First-principles data

crystal; space group; theory; result; expt.
EuAl2S4; Cccm; r2SCAN + spin-orbit coupling; magnetic polarization J (spin only) 0.50 T; -
C5H5NICl; P21/m; r2SCAN+rVV10; "electron density-of-states effective mass 6.9 m_e; effective density of states in the conduction band at 300 K 4.5e+20 cm^-3; energy of the next conduction band above the lowest one 0.00 eV; hole effective mass 6.6 m_e; hole density-of-states effective mass 7.4 m_e; effective DOS N_v (T = 300 K) 5e+20 cm^-3"; -
orthorhombic MnLaBaO4; #62; r2SCAN+U; E_form -3.01 eV per atom; -
monoclinic Tl2Rb2PoO6; #12; r2SCAN shifted to the HSE06 gap; "refractive index along c* at a wavelength of 589 nm 2.03; refractive index at 589 nm for light polarized along a 2.32; RI at 589 nm (along b) 2.35"; -
tetragonal Ni9Cr2Sb; #123; r²SCAN; "Drude plasma energy ħΩ_p 2.57 eV; rms electron group velocity at E_F 1.88 ×10⁵ m/s; ρ_0λ product 15.6 ×10⁻¹⁶ Ω m²; smallest principal plasma frequency 1.99 eV; maximum plasma frequency 2.82 eV; best-axis ρλ 12.9 ×10⁻¹⁶ Ω m²"; -
cubic PdV6Ge; #200; r²SCAN; "Drude plasma energy ħΩ_p 1.91 eV; rms electron group velocity at E_F 1.29 ×10⁵ m/s; ρ_0λ product 19.4 ×10⁻¹⁶ Ω m²"; -
ScV4Si3; Amm2; r²SCAN; "modulus of elasticity in shear 99.3 GPa; Young modulus 239 GPa; ν 0.20; ρ_calc 4.83 g/cm³; bulk modulus of elasticity 133 GPa; universal anisotropic index 0.44"; -
Zn2VO(PO4)2; I4cm; r2SCAN+U; "average volume of zinc atoms by Bader partitioning 10.1 Å^3; average volume of vanadium atoms by Bader partitioning 8.0 Å^3; average volume of phosphorus atoms by Bader partitioning 2.8 Å^3; average volume of oxygen atoms by Bader partitioning 16.1 Å^3"; -
monoclinic In2Pd4Ba3; #12; r²SCAN; "average Bader charge of Ba 1.21 e; average Bader charge of Pd -0.97 e; average Bader charge of In 0.13 e"; -
rhombohedral Bi; #166; r2SCAN+rVV10; "V_zz(Bi) -5.52 ×10²¹ V/m²; electric field gradient asymmetry η at the bismuth nucleus 0.00; magnitude of C_Q(Bi) 56.4 MHz; highest-frequency Bi NQR line 9.39 MHz"; quadrupole coupling 48.8 MHz (for Bi, for ²⁰⁹Bi, at 300 K, by nuclear quadrupole resonance, on a polycrystal)
tetragonal LaCaLi2F8; #82; HSE06; maximum absolute local magnetic moment on F (atomic-sphere integration) 0.15 Bohr magnetons; -
monoclinic Sn2Ga6Zn; #12; r²SCAN; "ε_2 at 0.5 eV excluding the intraband (Drude) term 156; ε_2 at 0.75 eV excluding the intraband (Drude) term 95; ε_2 at 1 eV excluding the intraband (Drude) term 64; ε_2 at 1.25 eV excluding the intraband (Drude) term 52; ε_2 at 1.5 eV excluding the intraband (Drude) term 41; ε_2 at 2 eV excluding the intraband (Drude) term 26"; -
monoclinic Ca3Mn3As4O16; #14; r2SCAN+U; atomic volume 14.0 Å^3/atom; -
cubic SnAgMg; #216; r²SCAN; "elastic stiffness C11 89.3 GPa; elastic stiffness C12 52.2 GPa; elastic stiffness C44 30.5 GPa"; -
monoclinic CrNiTlS3; #11; HSE06; calculated energy gap 0.00 eV; -
monoclinic TaTl2F7; #15; r²SCAN; atomic volume 17.0 Å^3/atom; -
triclinic C14H26CoO6; #2; r2SCAN+rVV10; E_form -0.39 eV per atom; -
tetragonal Sn3NbHf4; #140; r²SCAN; ρλ figure of merit along the worst transport axis 34.9 ×10⁻¹⁶ Ω m²; -
triclinic Al6Ga12Cr; #2; r²SCAN; "Cr 3d contribution to N(E_F) in states per eV per Cr atom 0.84; Ga 4s contribution to N(E_F) in states per eV per Ga atom 0.088; Ga 4p contribution to N(E_F) in states per eV per Ga atom 0.25; Al 3p contribution to N(E_F) in states per eV per Al atom 0.19"; -
rhombohedral Ir3ScGe7; #167; r²SCAN; "4p-projected electron count per Ge site in the occupied bands 2.7; occupied Ge 4p band center relative to the Fermi level -5.10 eV"; -
monoclinic KC6OF5·2H2O; #15; r2SCAN+rVV10; "average Bader charge of K 0.90 e; average Bader charge of H 0.62 e; average Bader charge of C 0.63 e; average Bader charge of O -1.26 e; average Bader charge of F -0.67 e"; -
trigonal Al2Ga2ScLa; #164; r²SCAN; "magnitude of C_Q(Sc) 8.31 MHz; highest-frequency Sc NQR line 1.78 MHz; V_zz(Ga) 4.35 ×10²¹ V/m²; electric field gradient asymmetry η at the gallium nucleus 0.00; magnitude of C_Q(Ga) 18.0 MHz; highest-frequency Ga NQR line 9.00 MHz"; -
orthorhombic MoSr2O4; #71; r2SCAN+U; "elastic stiffness C44 66.4 GPa; elastic stiffness C55 61.9 GPa; elastic stiffness C66 56.0 GPa"; -
Mg6MnO8; Fm-3m; r2SCAN+U; "elastic stiffness C11 283 GPa; elastic stiffness C12 86.5 GPa; elastic stiffness C44 127 GPa"; -